PET-MAD-S 1.6 (machine-learned potential) run on CaF2-type nickel disilicide, under 4.5 GPa pressure (remark: without LO-TO splitting) finished: highest phonon wavenumber at q = 0 (without LO–TO splitting) = 346 cm⁻¹
r2SCAN run on SnSi2O6 [C222], under 5 GPa pressure finished: mean atomic volume = 15.2 A^3/atom
PBEsol run on Sc2MnSiN4 [P-6m2] finished: magnetic moment = 0.53 μ_B/atom
PBEsol run on Rb2TeCl3I3 [R3m] finished: lattice parameter a = 7.963 Å, unit-cell edge length c = 18.64 Å, crystallographic density D_x = 3.824 g cm⁻³, mean nearest-neighbour distance = 2.919 Å
r2SCAN run on SiC5 [P3m1] finished: lattice parameter a = 2.726 Å, unit-cell edge length c = 6.744 Å, crystallographic density D_x = 3.371 g cm⁻³, mean nearest-neighbour distance = 1.589 Å
optB88-vdW run on vanadium rhenium sulfide (VReS4), 2D sheet, +4.5% uniaxial strain along the shortest lattice vector finished: calculated minimum direct band gap = 1.152 eV
LDA run on Pt3S2Se4 [Cm], +2% uniaxial strain along [001], other dimensions held finished: energy relative to the unstrained structure = 2.494 meV atom⁻¹, uniaxial tensile stress (negative in compression) = 2.430 GPa
PBEsol run on magnesium zinc oxide (Mg4Zn3O7) [Cm], uniaxial strain ∥ [001]: +1.5% finished: lattice parameter a = 13.03 Å, unit-cell edge length b = 2.992 Å, unit-cell edge length c = 7.448 Å, crystallographic density D_x = 5.011 g cm⁻³, mean nearest-neighbour distance = 2.110 Å, shortest Mg nearest-neighbour distance = 2.099 Å
PBEsol run on hafnium zirconium oxide (HfZr3O8) [Amm2], uniaxial strain ∥ [100]: +1.5% finished: lattice parameter a = 3.633 Å, unit-cell edge length b = 7.092 Å, unit-cell edge length c = 10.32 Å, crystallographic density D_x = 7.247 g cm⁻³, mean nearest-neighbour distance = 2.070 Å, shortest Hf nearest-neighbour distance = 2.056 Å
PBE run on mercury manganese silicide (HgMnSi) [F-43m], lattice fixed to that of AuMnSi finished: mean nearest-neighbour distance = 2.597 Å, average nearest-neighbor distance at the 8-coordinate Hg site = 2.597 Å
PBEsol run on B2NP [R3m] finished: mean atomic volume = 8.7 A^3/atom
PET-OMAD-S (machine-learned potential) run on BaCu2PAs [P4mm] (remark: without LO-TO splitting) finished: highest phonon wavenumber at q = 0 (without LO–TO splitting) = 292 cm⁻¹
PBE+U run on titanium vanadium oxide (TiVO4) [P-421m], under biaxial strain of +1.5% in the (001) plane finished: maximum atom-resolved spin moment = 0.998 Bohr magnetons
LDA run on magnesium oxide, uniaxial strain ∥ [111]: -0.8% (remark: without LO-TO splitting) finished: highest phonon wavenumber at q = 0 (without LO–TO splitting) = 421 cm⁻¹; vs experimental value: unstrained MgO (rocksalt, Fm-3m): highest zone-centre phonon = 396 cm⁻¹ (single crystal, 300 K, infrared spectroscopic ellipsometry)
LDA run on K2PbZnAs2 [P-6m2], on the lattice of K2HgZnAs2 finished: calculated band-gap energy = 0.00 eV
revPBE run on platinum silver aluminum arsenide (Pt2Ag2AlAs) [P4mm], under biaxial strain of -1% in the (100) plane finished: DOS within ~0.2 eV of E_F = 0.541 states/eV per atom
WC run on Fe-Co-Pd compound Fe2CoPd [P4/mmm], strained +3% in shear between [100] and [001] finished: DOS within ~0.2 eV of E_F = 0.969 states/eV per atom, mean magnitude of the group velocity on the Fermi surface = 3.540 10⁵ m/s, electron spin polarization in an energy window around E_F = -62.17 %, maximum atom-resolved spin moment = 2.732 Bohr magnetons
PBE run on AuZnGaAs2 [P2/m] finished: DOS within ~0.2 eV of E_F = 0.329 states/eV per atom
MACE-MPA-0 (machine-learned potential) run on InGa3N4 [Cm] finished: polycrystalline shear modulus in the Voigt-Reuss-Hill approximation = 84.06 GPa, VRH Young's modulus = 210.4 GPa, ν_VRH = 0.252, hardness (Vickers, empirical estimate) = 12.69 GPa, longitudinal wave velocity of the polycrystalline aggregate = 6.369 km/s, polycrystalline shear wave velocity = 3.670 km/s
PBEsol run on VCoNiSi3 [R3m], +3.6% uniaxial strain along [0001] finished: DOS within ~0.4 eV of E_F = 0.513 states/eV per atom, energy relative to the unstrained structure = 13.49 meV atom⁻¹, uniaxial tensile stress (negative in compression) = 8.989 GPa
PBEsol run on Sr6CGeO2 [Imm2] finished: orientationally averaged effective hole mass (harmonic average) = 0.517 m₀
revPBE run on Be-Al compound BeAl [P-6m2] finished: formation energy = 0.31 eV per atom
PBEsol run on TaNbS2Se2, 2D sheet, -1% uniaxial strain along the shortest lattice vector finished: WF = 5.02 eV
PBE run on Ta-Ni-Zn compound Ta6NiZn [Pm-3] finished: mean atomic volume = 16.9 A^3/atom